Calculated properties

With DFT-PBEsol, we obtain for Ga4AlN2As3 (R3m) an enthalpy of formation of -0.20 eV atom⁻¹.
Calculations on FePb3SeTe3 (R3m, No. 160) with DFT-PBEsol (remark: not the ground state) yield an enthalpy of formation of -0.17 eV atom⁻¹.
Calculations on Sc2BiAs (R-3m, No. 166) with DFT-PBEsol yield an enthalpy of formation of -1.05 eV atom⁻¹.
With SevenNet-0 (machine-learned potential), we obtain for Ba4Cu (Pm-3m, No. 221) an enthalpy of formation of 0.04 eV atom⁻¹.
Calculations on ordered Mg0.5Cd0.5S (R-3m, No. 166) with PET-OMAD-S (machine-learned potential) yield an enthalpy of formation of -0.79 eV atom⁻¹.
Calculations on Ga4TeSe3 (Pm) with r2SCAN+D3(BJ) yield an enthalpy of formation of -0.61 eV atom⁻¹.
Calculations on HfZnIn (P63/mmc, No. 194) with r2SCAN-L (remark: doubtful: it includes the strain energy of another functional's geometry) yield an enthalpy of formation of -0.14 eV atom⁻¹.
Calculations on Pb6SSeTe4 (P3m1, No. 156) with rVV10 yield an enthalpy of formation of -0.47 eV atom⁻¹.
With hybrid DFT (HSE06), we obtain for ordered CaAl1.5In0.5O4 (Pm, No. 6) an enthalpy of formation of -2.81 eV atom⁻¹.
With r2SCAN+D3(BJ)-ATM, we obtain for CuAu-ordered CuInS2 (P-4m2, No. 115) an enthalpy of formation of -0.69 eV atom⁻¹. In experiments on CuInS2 (I-42d), the formation enthalpy is -221.7 kJ/mol, or -0.5744 eV/atom.
With r2SCAN+rVV10, we obtain for OsC4O4 (Ibam) an enthalpy of formation of -0.72 eV atom⁻¹.
Calculations on VNb5N3 (Cm, No. 8) with PET-OMat-S (machine-learned potential) yield an enthalpy of formation of -0.88 eV atom⁻¹.
Calculations on MgHgZnSe3 (P3m1, No. 156) with BLYP yield an enthalpy of formation of -0.85 eV atom⁻¹.
With r2SCAN+rVV10, we obtain for Hf2TiRh (P4/mmm, No. 123) (remark: doubtful: it includes the strain energy of another functional's geometry) an enthalpy of formation of -0.45 eV atom⁻¹.
With WC, we obtain for TaRu3 (Pm-3m) an enthalpy of formation of -0.18 eV atom⁻¹.
With DFT-PBEsol, we obtain for Cu3Au3Ga2 (Fmmm, No. 69) an enthalpy of formation of -0.09 eV atom⁻¹.
Calculations on V6RhSi (Pm-3, No. 200) with DFT-PBEsol yield an enthalpy of formation of -0.41 eV atom⁻¹.
Calculations on Nb3VSn2 (Amm2, No. 38) with optB88-vdW (remark: doubtful: it includes the strain energy of another functional's geometry) yield an enthalpy of formation of -0.03 eV atom⁻¹.
With PET-OMAD-S (machine-learned potential), we obtain for La2PtPd (Fm-3m, No. 225) an enthalpy of formation of -0.99 eV atom⁻¹.
With DFT (r2SCAN), we obtain for Li2HF (C2/m, No. 12) (remark: doubtful: it includes the strain energy of another functional's geometry) an enthalpy of formation of -1.78 eV atom⁻¹.
Calculations on GdGeO (C2/m, No. 12) with DFT (r2SCAN) yield an enthalpy of formation of -2.34 eV atom⁻¹.
With rev-vdW-DF2, we obtain for RaIn2Br6 (R3, No. 146) (remark: doubtful: it includes the strain energy of another functional's geometry) an enthalpy of formation of -1.38 eV atom⁻¹.
Calculations on RbNaO (F-43m, No. 216) with DFT (r2SCAN) yield an enthalpy of formation of -1.07 eV atom⁻¹.
With PET-MAD-S 1.6 (machine-learned potential), we obtain for In6AlP7 (I-4m2, No. 119) an enthalpy of formation of -0.42 eV atom⁻¹.